Benchmark for C3H9Br2IS (C2/c)

Volume: calculated: r2SCAN+SOC 15.75 Å³/atom; hybrid DFT (HSE06) 17 Å³/atom; PET-MAD-S 1.6 (machine-learned potential) 15.98 Å³/atom; DFT (r2SCAN) 15.45 Å³/atom; DFT (PBEsol) 15.34 Å³/atom; rev-vdW-DF2 14.9 Å³/atom | expt.: 15.46 Å³/atom (293 K, diffraction)